Calculations on SnO₂ (tin oxide) [P4₂/nmc] with r²SCAN yield a directional harmonic mean hole mass ⟨1/m_h*⟩⁻¹ of 1.079 m₀.
Calculations on CuGaW₂O₈ (copper gallium tungsten oxide) [P2] with PET-OMat-S (machine-learned potential) yield a shear modulus (VRH average) of 65.53 GPa and a Young's modulus (Voigt–Reuss–Hill average) of 171.6 GPa.
Calculations on VPtNi [Imm2] (-2% uniaxial strain along [100]) with GGA-PBE yield a computed band gap of 0.0 eV.
With GGA-PBE, we obtain for hcp La [P6₃/mmc] a cell volume per atom of 38 Å³ per atom. In experiments on La (Fm-3m), the volume is 37.30 Å³/atom (diffraction).
Calculations on HfV₂C₂Si [P3m1] with AM05 yield a density of states within about 0.2 eV of the Fermi energy of 0.613 states/eV per atom.
Calculations on BaSr₃F₈ (barium strontium fluoride) [R3̄m] ((0001)-plane biaxial strain: -1%) with PET-MAD-S 1.6+D3(BJ) (machine-learned potential) yield a cell volume per atom of 17 Å³ per atom.
With PBE+D4, we obtain for CsGaS₂-mC16 (uniaxially strained by -0.5% along [010]) a cell volume per atom of 31 Å³ per atom. In experiments on unstrained CsGaS2 (C2/c), the volume is 30.83 Å³/atom (diffraction).
Calculations on the Mn-Fe compound MnFe₃ [C2/m] (biaxially strained by +2% in the (001) plane, cell otherwise fixed) with GGA-PBE (remark: doubtful) yield a computed band gap of 0.0 eV.
With GGA-PBEsol, we obtain for Li₂PbGeS₄ [I4̄] a directional harmonic mean hole mass ⟨1/m_h*⟩⁻¹ of 0.920 m₀.
With PET-OMAD-S (machine-learned potential), we obtain for CdSb (cadmium antimonide) [Pbca] ((001)-plane biaxial strain: +1.5%) an E_strain of 3.076 meV per atom and an average of the two in-plane principal stresses (tension taken as positive) of 1.123 GPa.
With r²SCAN+D3(BJ), we obtain for cubic LaAlO₃ an electron effective mass m* of 0.54 m₀.
With GGA-PBE, we obtain for CdCu3O4 [P3m1] a magnetic moment of 0.2 μB per atom.
With DFT-LDA, we obtain for Cd3Mg4S4Se3 [R3m] (-1.2% biaxial strain in the (11-20) plane) an electron effective mass m* of 0.16 m₀.
Calculations on W2O3S3 [Cmm2] with PBE+D3(BJ) yield a mass per unit volume of 4.735 g/cm^3, an average nearest-neighbour interatomic distance of 1.986 Å, a cell parameter a of 7.183 Å, a unit cell dimension b of 9.080 Å, a c-axis lattice parameter of 5.505 Å and an average distance from the W site to its first coordination shell of 2.009 Å.
With WC, we obtain for Tl₂ClBr [R3̄m] a ΔE_f of -1.0 eV atom⁻¹.
With GGA-PBE, we obtain for a free-standing 2D crystal of SnBiSbTe₄ (-1.5% in-plane biaxial strain) an E_vac − E_CBM of 4.2 eV.
With SevenNet-l3i5 (machine-learned potential), we obtain for PbNi₃SnS₂ (lead nickel tin sulfide) [R3̄m] a ΔE_f of -0.4 eV atom⁻¹.
Calculations on In4TeSe2S [P3m1] with SevenNet-0+D3(BJ) (machine-learned potential) (remark: without LO-TO splitting) yield a maximum zone-center phonon frequency (no LO-TO splitting) of 249 cm-1.
Calculations on Al2PAs [R3m] (+1.2% biaxial strain in the (0001) plane) with GFN1-xTB (tight binding) yield an E_strain of 2.722 meV per atom and an average of the two in-plane principal stresses (tension taken as positive) of 1.654 GPa.
With GGA-PBEsol, we obtain for Y₂MnFeO₆ (yttrium manganese iron oxide) [P6̄m2] (at a pressure of 4 GPa) (remark: not the ground state) a relative change in volume ΔV/V_0 of -2.287 %.
With GGA-PBE, we obtain for Hg₂SeTe [P3m1] (using the Cd₂SeTe cell parameters) a softest optical mode frequency at q = 0 (negative if unstable) of 16.40 cm-1.
With PET-OMAD-S (machine-learned potential), we obtain for InBP₂ [R3m] (remark: without LO-TO splitting) a maximum zone-center phonon frequency (no LO-TO splitting) of 700 cm-1.
With HSE06@PBE, we obtain for SiGe₅N₈ [Pm] ((001)-plane biaxial strain: -0.8%) a computed E_g (direct) of 4.121 eV.
With LAK, we obtain for Hf₄AlN₃ (hafnium aluminum nitride) [P6₃/mmc] a density of states within about 0.4 eV of the Fermi energy of 0.211 states/eV per atom.